DFT results

compound; space group; observed; method; average volume per atom [A^3/atom]
Sr2N; P-3m1, No. 164; -; optB86b-vdW; 28.8
CuTe5; Cmcm, No. 63; -; rev-vdW-DF2; 28.5
Sc2OS; P-3m1; -; r2SCAN; 16.3
HgGe5Si2SbAs; Imm2, No. 44; -; r2SCANh; 24.2
In3O3N; R-3m; -; r2SCAN; 13.7
GaAuI4; I-4, No. 82; -; r2SCAN; 39.9
TaTiLuO6; Pnc2, No. 30; -; HSE06; 11.5
CsLiGaF5; C2/c; -; r2SCAN+rVV10; 14.7
rhombohedral Bi2Se3; R-3m, No. 166; volume = 28.38 Å³/atom (diffraction); r2SCAN+rVV10; 29.1
ordered Zr0.25Ti0.75O2; P2, No. 3; -; r2SCANh; 10.7
Y2BiO2; Cmce; -; r2SCAN+rVV10; 20.0
Si8Sb6As8Te9; P312, No. 149; -; r2SCAN+D4; 28.9